First-principles data

In the lab, BaSi2 (Pnma) shows a band gap of 1.24 eV (diffuse reflectance). When orthorhombic BaSi2 (Pnma) is calculated with DFT-HSE06, the calculated band-gap energy is 1.28 eV.
When PdP3O9 (Cc) is calculated with DFT-r2SCAN, the calculated band-gap energy is 0.92 eV.
We ran DFT-r2SCAN on Ag4Au3Ge (Immm) and found that its calculated band-gap energy is 0.00 eV.
When TlGd(CO3)2 (C2/c) is calculated with DFT-HSE06, the calculated band-gap energy is 5.71 eV.
When K3PuNb2O9 (P-3m1) is calculated with DFT-HSE06, the calculated band-gap energy is 2.65 eV.
When MgPd6Ag3 (P2_1/m) is calculated with DFT-r2SCAN, the calculated band-gap energy is 0.00 eV.
When NiSeS (P2_13) is calculated with DFT-r2SCAN, the calculated band-gap energy is 0.50 eV.
We ran DFT-HSE06 on CsAg2PS4 (I222) and found that its calculated band-gap energy is 2.45 eV.
When Sr3Ga2O5Cl2 (P2_12_12_1) is calculated with DFT-r2SCAN, the calculated band-gap energy is 4.29 eV.
When SnGe2As4 (P-42m) is calculated with DFT-HSE06, the calculated band-gap energy is 0.49 eV.
When SrAg2SiSe2S2 (C2) is calculated with DFT-HSE06, the calculated band-gap energy is 1.38 eV.
When HfRuZn4 (F-43m) is calculated with DFT-HSE06, the calculated band-gap energy is 0.63 eV.
When VPt12Zn3 (P4/mmm) is calculated with DFT-r2SCAN, the calculated band-gap energy is 0.00 eV.
We ran DFT-HSE06 on CaY2SnC (P4/mmm) and found that its calculated band-gap energy is 0.00 eV.
When Na3In3RuO8 (R-3m) is calculated with DFT-r2SCAN, the calculated band-gap energy is 0.48 eV.
We ran r2SCAN+U on Pb2VF8 (C2/m) and found that its calculated band-gap energy is 1.60 eV.
We ran DFT-HSE06 on Rb2TeS2 (Cmc21) and found that its calculated band-gap energy is 1.94 eV.
When Y2In3NpTe6 (C2/m) is calculated with DFT-HSE06, the calculated band-gap energy is 0.38 eV.
When RbCaScBr6 (P-31c) is calculated with DFT-HSE06, the calculated band-gap energy is 4.92 eV.
When Ca5Pd6Sn (Immm) is calculated with DFT-r2SCAN, the calculated band-gap energy is 0.00 eV.
We ran DFT-HSE06 on SrInF5 (C2/c) and found that its calculated band-gap energy is 6.85 eV.
We ran DFT-HSE06 on Ni2MnFe3(PO4)6 (R3) and found that its calculated band-gap energy is 0.00 eV.
When SrYAgTe2S (Cmcm) is calculated with DFT-HSE06, the calculated band-gap energy is 1.58 eV.
We ran DFT-r2SCAN on La3Au3Zn8 (C2/m) and found that its calculated band-gap energy is 0.00 eV.